DFT results

LaIr6Ge6 (lanthanum iridium germanide) [P6/mmm] by r2SCAN → real part of the relative permittivity at 633 nm 6.1, imaginary relative permittivity (2nk) at 633 nm 18
SbF4 [P21/c] by r²SCAN+SOC → VB spin splitting 0.00 meV, spin-splitting parameter α of the valence band 0.00 eV Å, conduction-band spin splitting 0.00 meV, conduction band spin splitting parameter αc 0.00 eV Å
Pt2HfIn intermetallic [P63/mmc] by r2SCAN → bulk modulus K 184 GPa
Zr5Co2Cu intermetallic [I4/mcm] by r2SCAN → total magnetic moment per atom 0.0 μ_B/atom
Cr2S2BrCl [Pmm2] by r²SCAN+rVV10 → depth of the other spin channel's band edge below the valence band maximum 0.39 eV, onset of opposite-spin states above the bottom of the conduction band 1.01 eV
Sn2Ti3Mn3Li4O16 [Cm] by r²SCAN+U → 3d-projected electron count per Mn site in the occupied bands 5.0, occupied Mn 3d band centre relative to the VBM -4.16 eV, 3d-projected electron count per Ti site in the occupied bands 1.9, occupied Ti 3d band centre relative to the VBM -5.22 eV, 5s-projected electron count per Sn site in the occupied bands 0.6, occupied Sn 5s band centre relative to the VBM -8.25 eV
Rb2NaZrCl6 [Fm-3m] by r²SCAN+rVV10 shifted to the HSE06 gap → long-wavelength refractive index 1.76, clamped-ion dielectric permittivity ε(∞) 3.11, RI at 589 nm 1.56, E_onset (direct absorption, α = 1/μm) 1.65 eV, calculated energy difference ΔE (absorption onset minus band gap) 0.21 eV, E_onset (direct absorption, α = 10/μm) 1.65 eV
ZnBaTeO5 [C2/c] by r2SCAN → electron DOS mass mde 0.36 m0, conduction-band effective DOS at room temperature 5.4e+18 cm⁻³, energy separation to the next conduction band 2.79 eV, effective hole mass 3.3 m0, valence band DOS mass 4.3 m0, VB effective density of states at room temperature 2.3e+20 cm⁻³
GdPuCl6 (gadolinium plutonium chloride) [C2] by r²SCAN+rVV10 → magnetic moment at the Gd site 6.94 Bohr magnetons, magnetic moment at the Pu site -4.70 Bohr magnetons
CaMn2Cm2Ti2O12 [P1] by r²SCAN+U → enthalpy of formation -3.0 eV per atom
Sc3Co2Ge3 [Cmcm] by r2SCAN (remark: metallic, and in good metals electrons carry most of the heat) → K/G 1.58, vl 5.99 km s⁻¹, transverse sound velocity 3.51 km s⁻¹, mean acoustic wave velocity 3.89 km s⁻¹, TD 455 K, glass limit of κ_lat 1.1 W/m·K
OsYPO [P4/nmm] by r2SCAN → σ_abs/V for a small spherical nanoparticle in water at λ = 400–700 nm 13 μm²/μm³, σ_abs/V for a small spherical nanoparticle in water at λ = 700–1350 nm 5.3 μm²/μm³
ScPt6In intermetallic [P4/mmm] by r2SCAN → rigidity modulus 81.7 GPa, Young modulus 218 GPa, transverse contraction ratio 0.33, crystallographic density Dx 17.3 g/cm3, bulk modulus B 219 GPa, A^U 0.26
KCa2Fe4As4F2 [I4/mmm] by r2SCAN → 11 component of the elastic stiffness tensor in Voigt notation 104 GPa, 12 component of the elastic stiffness tensor in Voigt notation 36.4 GPa, 13 component of the elastic stiffness tensor in Voigt notation 32.3 GPa, 33 component of the elastic stiffness tensor in Voigt notation 68.6 GPa, 44 component of the elastic stiffness tensor in Voigt notation 28.5 GPa, 66 component of the elastic stiffness tensor in Voigt notation 41.0 GPa
perovskite RhCaO3 by r2SCAN → K/G 2.43, vl 7.13 km s⁻¹, transverse sound velocity 3.67 km s⁻¹, mean acoustic wave velocity 4.11 km s⁻¹, TD 546 K, glass limit of κ_lat 1.6 W/m·K; vs experiment: Debye temperature = 530 K (from the heat capacity)
Y3MgN (yttrium magnesium nitride) [R-3c] by r2SCAN → intensity reflection coefficient at 450 nm 47 %, intensity reflection coefficient at 550 nm 44 %, intensity reflection coefficient at 633 nm 46 %, intensity reflection coefficient at 650 nm 47 %
CaNa4Si2Se6 [C2] by r2SCAN → bulk modulus K 28 GPa
Hf2PbC [P63/mmc] by r2SCAN → atomic volume 18 Å3/atom
CrTi2Se4 [C2/m] by r2SCAN → Ti quadrupolar coupling constant CQ (absolute value) 10.3 MHz, max. NQR freq. (Ti) 2.16 MHz
Rb2HI [R-3m] by r²SCAN+rVV10 → calculated smallest valence-to-conduction band separation at the same k-point 3.90 eV, calculated band gap with SOC 3.79 eV
Rb2HfF6 [P-3m1] by r2SCAN → ΔE_hull 0.0 meV atom⁻¹, energy of cohesion 5.16 eV per atom, crystallographic density Dx 4.99 g/cm3, formation energy per atom including spin-orbit coupling -3.699 eV per atom
Ni6GaSn intermetallic [P4/mmm] by r2SCAN → N_3d(EF) of Ni in states/(eV·Ni atom) 0.45, N_4s(EF) of Ga in states/(eV·Ga atom) 0.069, N_4p(EF) of Ga in states/(eV·Ga atom) 0.13, N_5s(EF) of Sn in states/(eV·Sn atom) 0.11, N_5p(EF) of Sn in states/(eV·Sn atom) 0.15
La4Ga2C [I4/mmm] by r2SCAN → Bader volume averaged over La sites 26.6 Å³, Bader volume averaged over Ga sites 40.7 Å³, Bader volume averaged over C sites 17.7 Å³
Nd2H2I3Br [P3m1] by r²SCAN+rVV10 → NN Nd–H separation 2.36 Å, NN Nd–Br separation 3.03 Å, NN H–I separation 3.19 Å, NN Nd–I separation 3.20 Å